HISS predicts that VHf4TaC6 in P1 has a density of states within about 0.4 eV of the Fermi level of 0.217 states/eV per atom. r²SCAN+D3(BJ) predicts that a neutral W interstitial (W_i) in V2WMoS8 in #187 (36-atom simulation cell) has a largest shift of a host atom of 1.380 Å. BEEF-vdW gives a two-dimensional (2D) nanosheet of ordered ReSe0.5Te1.5 in #2 (2-layer stack) an electron effective mass of 1.18 m_e. r²SCAN+rVV10 gives Se at the F position (Se_F) (site 1 of 3) in monoclinic Na3ScF6 (1 in every 24 substituted) a net spin moment of the cell of 1 μB and a largest spin moment on one atom of 0.627 μB. TASK predicts that a (10-10) slab of MgLaCu2 in #194 (4.0 Å thin film) (remark: doubtful) has a density of states within about 0.2 eV of the Fermi level of 0.789 states/eV per atom. r²SCAN+D3(BJ) gives a two-dimensional (2D) nanosheet of Mn2CoO6 in #162 (2-layer stack) a largest spin moment on one atom of 2.684 μB. r²SCAN+rVV10 predicts that Na substituting for Ag in AgNCO in Cmcm (12.5% Na) has a calculated widest gap near the Fermi level of 2.555 eV and a calculated gap between filled and empty levels of 2.555 eV. In the lab, undoped AgNCO (Cmcm) shows an optical gap of 4.0 eV (optical). hybrid DFT (HSE06) predicts that a (010) slab of Sc5PS4 in #71 (10.3 Å thin film) has a work function of 2.62 eV. DFT (LDA) predicts that Ca substituting for Cd in chalcopyrite CdSiAs2 in I-42d (1 in 8) has a calculated widest gap near the Fermi level of 0.459 eV and a calculated gap between filled and empty levels of 0.459 eV. Measurements on undoped CdSiAs2 (chalcopyrite, I-42d) find a band gap of 1.55 eV (at Γ). HSE06+D3 predicts that ordered ZnTe0.375Se0.625 in #8 has a density of 5.343 g/cm³, a mean distance to the nearest neighbour of 2.489 Å, a lattice constant a of 14.32 Å, a lattice constant b of 8.294 Å, a lattice constant c of 8.421 Å and a β of the conventional cell of 126.1 °. hybrid DFT (HSE06) predicts that a neutral In interstitial (In_i) in Sr2In in #157 (27-atom simulation cell) has a density of states within about 0.4 eV of the Fermi level of 0.532 states/eV per atom. DFT (r2SCAN) predicts that a (110) slab of pyrite-type MgTe2 in #205 (7.4 Å thin film) has a calculated band gap of 1.16 eV. r²SCAN-L gives GaAl2PSb2 in Cm a hole mass (harmonic mean over directions) of 0.207 m_e. r²SCAN+rVV10 predicts that Co substituting for Pt in Sr5PtAg2 in P-1 (1 in 4) has a density of states within about 0.4 eV of the Fermi level of 0.655 states/eV per atom. DFT (LDA) predicts that P substituting for N in CrNbCN in P4/mmm (1 in 8) (remark: doubtful: it includes the strain energy of another functional's geometry) has a substitution energy of 2.86 eV. MS-B86bl gives ZnMnAsO in #129 a largest spin moment on one atom of 4.085 μB.